LDA predicts that Zr3STe5 (P3m1) (-2% biaxial strain in the (0001) plane) has an average DOS within approximately ±0.2 eV of the Fermi level of 0.343 states/eV per atom.

LDA (VWN) predicts that a 2D form of HfMoS4 (+2.25% biaxial strain in its plane) has an average DOS within approximately ±0.2 eV of the Fermi level of 0.556 states/eV per atom.

revPBE gives FeTi2CSn (P4/mmm) (on the lattice of FeMn2CSn) an average DOS within approximately ±0.2 eV of the Fermi level of 0.902 states/eV per atom, a spin polarization around the Fermi energy of 2.11 % and a largest local magnetic moment (spin contribution) of 1.127 μB.

r²SCAN+D3(BJ) gives Zr5Al2C3 (R-3m) (-0.8% biaxial strain in the (11-20) plane) an average DOS within approximately ±0.2 eV of the Fermi level of 0.264 states/eV per atom.

r²SCAN predicts that δ-tungsten mononitride (+1.6% uniaxial strain along [1-100]) has an average DOS within approximately ±0.2 eV of the Fermi level of 0.495 states/eV per atom, an average vF of 7.239 10⁵ m/s, an E_strain of 4.077 meV/atom and a uniaxial tensile stress (negative in compression) of 8.413 GPa.

LDA gives TaNb2C3 (Immm) (-2.25% uniaxial strain along [001]) an average DOS within approximately ±0.2 eV of the Fermi level of 0.340 states/eV per atom.

GGA-PBEsol gives Ta2TiSi6 (C222) (-3% uniaxial strain along [010]) an average DOS within approximately ±0.2 eV of the Fermi level of 0.227 states/eV per atom, an E_strain of 15.96 meV/atom and a uniaxial tensile stress (negative in compression) of -12.34 GPa.

PW91 gives Ti3VSi4 (Pmmm) an average DOS within approximately ±0.2 eV of the Fermi level of 0.644 states/eV per atom.

r²SCAN+rVV10 gives GeSi4C5 (R3m) an average DOS within approximately ±0.2 eV of the Fermi level of 0.158 states/eV per atom.

LDA gives Pt3SeS5 (P3m1) an average DOS within approximately ±0.2 eV of the Fermi level of 0.073 states/eV per atom.

PW91 predicts that In2NSb (P3m1) has an average DOS within approximately ±0.2 eV of the Fermi level of 0.326 states/eV per atom and an average vF of 4.212 10⁵ m/s.

GGA-PBE gives TaNb4N5 (P-6m2) (+2.4% biaxial strain in the (11-20) plane, other dimensions held) (remark: doubtful) an average DOS within approximately ±0.2 eV of the Fermi level of 0.081 states/eV per atom.

GGA-PBEsol gives CuRuRhNiAl4 (Pmm2) an average DOS within approximately ±0.2 eV of the Fermi level of 0.457 states/eV per atom.

GGA-PBEsol predicts that SrFe2P2 (I4/mmm) has an average DOS within approximately ±0.2 eV of the Fermi level of 0.475 states/eV per atom, a Drude ħω_p (rms average over x, y and z) of 3.339 eV, an intraband plasma frequency ωp (E ∥ ab) of 3.428 eV, a Drude plasma frequency for light polarized along c of 3.155 eV, a (ρλ)_avg over directions of 18.06 10⁻¹⁶ Ω m² and a basal-plane resistivity scaling figure of merit (ρ0λ) of 17.50 10⁻¹⁶ Ω m².

revPBE gives HfRuMoN3 (I4mm) an average DOS within approximately ±0.2 eV of the Fermi level of 0.755 states/eV per atom.

GGA-PBE gives TiScO3 (R3c) an average DOS within approximately ±0.2 eV of the Fermi level of 0.395 states/eV per atom, a spin polarization around the Fermi energy of 15.32 % and a largest local magnetic moment (spin contribution) of 0.472 μB.

When NbN (Fm-3m) is measured, the shear modulus is 165 GPa (Voigt average of elastic constants measured by neutron scattering), the Young's modulus is 400 GPa (sound velocity) and the Poisson's ratio is 0.26 (sound velocity). rev-vdW-DF2 gives δ-niobium(III) nitride an average DOS within approximately ±0.2 eV of the Fermi level of 0.497 states/eV per atom, an average vF of 8.201 10⁵ m/s, a VRH shear modulus G of 126.9 GPa, a modulus of elasticity (Hill average) of 335.6 GPa, an E − E(I41md) of 139.9 meV/atom and a Poisson's ratio νH in the Hill approximation of 0.322.

GGA-PBEsol predicts that a 2D form of Zr2WTiSe8 (remark: doubtful) has an average DOS within approximately ±0.2 eV of the Fermi level of 0.483 states/eV per atom.

revPBE predicts that CoAu2Ag (C2/m) (+1.6% uniaxial strain along [100]) has an average DOS within approximately ±0.2 eV of the Fermi level of 0.894 states/eV per atom, an average vF of 3.087 10⁵ m/s, a spin polarization around the Fermi energy of -66.72 % and a largest local magnetic moment (spin contribution) of 1.810 μB.

GGA-PBEsol predicts that Nb3As (Pm-3n) (remark: doubtful) has an average DOS within approximately ±0.2 eV of the Fermi level of 0.454 states/eV per atom.

GGA-PBEsol gives HfTi4N5 (Immm) (+1.2% shear strain between [010] and [001]) an average DOS within approximately ±0.2 eV of the Fermi level of 0.409 states/eV per atom.

GGA-PBEsol predicts that Pb2Si3 (C2/m) has an average DOS within approximately ±0.2 eV of the Fermi level of 0.096 states/eV per atom.

LAK predicts that CoNiCuAl (P4mm) has an average DOS within approximately ±0.2 eV of the Fermi level of 0.639 states/eV per atom, a spin polarization around the Fermi energy of -48.99 % and a largest local magnetic moment (spin contribution) of 1.961 μB.

GGA-PBE gives C15 ZrMn2 (spins alternating (001) planes) an average DOS within approximately ±0.2 eV of the Fermi level of 1.087 states/eV per atom, a largest local magnetic moment (spin contribution) of 1.407 μB and an energy relative to the FM-initialized state of 7.23 meV per Mn atom.